Formula	Space group	Case	Theory	Remark	Computed bandgap [eV]	expt.
hcp Ar	P63/mmc	-	HSE06+D3	-	10.2	Ar (solid): band gap 14.2 eV (between occupied and unoccupied single-particle bands)
TiSnPtTe6	Cm	-	r2SCAN	doubtful: the gap is so narrow that the bands may be crossed or inverted	0.0	-
C₆H₄BCl₃N₂Se	No. 12	at 4.5 GPa	HISS	-	2.0	-
GeSi₅	No. 13	+3% biaxial strain in the (001) plane, other dimensions held	MS2	-	0.8	-
CdSnO3	R-3c	+2% biaxial strain in the (0001) plane	LDA	-	0.4	unstrained CdSnO3 (Pnma): optical gap 3.0 eV (at an unstated temperature)
HgF	I4/mmm	-	RS-DDH	-	3.0	-
VNb	No. 25	-	HSE06	doubtful: it relaxed to a cell whose proportions differ from the given one's by over 8%	0.0	-
C₁₀H₂Cl₂O₂S₂	No. 14	at 6 GPa	N12-SX	-	0.9	-
ScAgO₂	No. 194	-	PBEsol	-	2.2	ScAgO2 (R-3m): optical gap 3.8 eV (powder, diffuse reflectance)
WPd₃	No. 223	-	TASK	-	0.0	-
CaSnZn₂O₄	No. 44	-	r2SCAN+D3(BJ)	-	1.5	-
Zr4TiTaN6	Amm2	+1% biaxial strain in the (100) plane	r2SCAN	-	0.0	-
V3NiO8	Cm	-	MS0	-	0.0	-
La₄Ni₃PtO₁₀	No. 2	-3% biaxial strain in the (001) plane	HSEsol	-	2.7	-
ZnZr	No. 221	-	rev-vdW-DF2	-	0.0	-
zinc tungsten oxide (ZnWO₄)	No. 13	-	SCAN	-	3.1	-
CrRh3	Pm-3m	spins parallel	HSE06	-	0.0	-
Ni2Ru3	Immm	-	HSE06	-	0.0	-
K₂SnHfSe₄	No. 2	-	HSE06	-	0.0	-
NbTaCo₃Ir	No. 160	-	HSE06	-	0.0	-
CaB₂F₈	No. 164	-	rev-vdW-DF2	-	7.8	-
HfPd	P4/nmm	+1.5% biaxial strain in the (110) plane	HSE06	-	0.0	-
KYHfTiO6	F-43m	at 8 GPa	PBEsol	-	2.3	-
Ca₂PdAu₃Cd₂	No. 156	on the lattice of Ca2PdAu3In2	HSE06	-	0.0	-